Calculated properties

Q: What does DFT-LDA give for neutral hydrogen at an interstitial site (H_i) in AgGa2 in No. 123 (in the gallium-rich limit, using a cell of 24 atoms) (remark: doubtful: it includes the strain energy of another functional's geometry)?
A: The defect formation energy is 0.29 eV.

Task: estimate the RPBE result for a (010)-oriented NbTaSi2 surface in No. 38 (6.5 Å thick layer) (remark: doubtful: it includes the strain energy of another functional's geometry).
Answer: surface energy 1.94 J/m²

Task: estimate the PBE+D3(BJ) result for a (100)-oriented GeSiO4 surface in No. 31 (4.1 Å thick layer).
Answer: electron affinity 6.61 eV

Q: What does PET-OMAD-S (machine-learned potential) give for a (010)-oriented B33 ZrNi surface (9.9 Å thick layer)?
A: The surface energy is 1.43 J/m².

Q: What does GGA-PBE give for Sn4GeC3 in No. 215?
A: The energy of mixing from SnC and SnGe in the F-43m structure is 218.8 meV/atom.

Task: estimate the r²SCAN result for a tin substitutional on antimony (Sn_Sb) in LiZnSb (lithium zinc antimonide) in No. 216 (on 1 of 8 sublattice sites).
Answer: lattice constant a 6.337 Å, mean distance from the doped site to its 8 nearest neighbours 2.706 Å and change in volume per atom -0.283 %

Task: estimate the GGA-PBEsol result for the (010) surface of NaLiSb2Se4 in Cm (11.5 Å film).
Answer: surface energy 0.18 J/m²

Task: estimate the DFT-LDA result for the (0001) surface of Mn3Ir in P63/mmc (7.9 Å film) (remark: doubtful).
Answer: surface energy 3.22 J/m²

Q: What does GGA-PBEsol give for the (10-10) surface of MgGdGa in P-62m (6.3 Å film)?
A: The largest spin moment on one atom is 7.087 μB.

Q: What does RPBE give for a (100)-oriented surface of stishovite (silicon dioxide) in No. 136 (8.4 Å thick layer)?
A: The computed band gap is 4.38 eV.
Measurements on bulk SiO2 (P42/mnm) find an optical gap of 8.75 eV (single crystal, 290 K, optical absorption threshold).

Q: What does GGA-PBEsol give for the (11-20) surface of SnSi2Ge3 in P3m1 (8.1 Å film, hydrogen-capped)?
A: The electron affinity is 3.41 eV.

Task: estimate the MACE-MPA-0+D3(BJ) (machine-learned potential) result for Zn2InAlGa2O8 in Cm.
Answer: shear modulus (Hill average) 59.97 GPa, Young's modulus (Hill average) 161.1 GPa, highest zone-centre vibration of the computed cell 678.1 cm⁻¹ and energy of mixing from Zn2InAl3O8 and Zn2InGa3O8 in the Cm structure -9.041 meV/atom

Q: What does HSE06+D4 give for the (11-20) surface of Ga2AsSb in P3m1 (6.3 Å film)?
A: The ionization potential is 5.40 eV.

Task: estimate the PET-OMAD-S (machine-learned potential) result for the (11-20) surface of CuInSTe in R3m (8.4 Å film).
Answer: surface energy 0.28 J/m²

Q: What does GGA-PBEsol give for a bismuth substitutional on selenium (Bi_Se) (next to 1 Hf and 2 Ti) in HfTiS2Se2 in No. 6 (on 1 of 8 sublattice sites)?
A: The density of states within about 0.4 eV of the Fermi level is 0.415 states/eV per atom.

Task: estimate the CHGNet 0.3.0+D3(BJ) (machine-learned potential) result for FeOCl-type zirconium nitride iodide.
Answer: volume 24.1 Å³ per atom